formula & symmetry & case & measured & method & remark & result \\
\hline
YNbN2 & P6_3/mmc & - & - & r2SCAN+SOC & doubtful: the average over energy may be far from the value at the Fermi level itself, and can even change the other way & electronic density of states near the Fermi level (within about 0.4 eV) 0.022 states/eV per atom \\
ordered CoNiGe0.5Si1.5 (110) & Fmm2 & 8.8 Å film & - & r²SCAN & doubtful: it includes the strain energy of another functional's geometry & E_surf 1.24 J m⁻² \\
GaAl2C & P63/mmc & - & - & PBEsol & without LO-TO splitting & highest optical phonon frequency at Γ 614 1/cm \\
kesterite CZTSe & - & Pt dopant on a Cu site (PtCu) (site 1 of 2), 1 in 10 & undoped Cu2ZnSnSe4 (I-4): band gap 1.0 eV & HSE06 & - & calculated widest band gap in the vicinity of the Fermi level 0.223 eV; calculated energy of the lowest unoccupied state relative to the highest occupied state 0.000 eV \\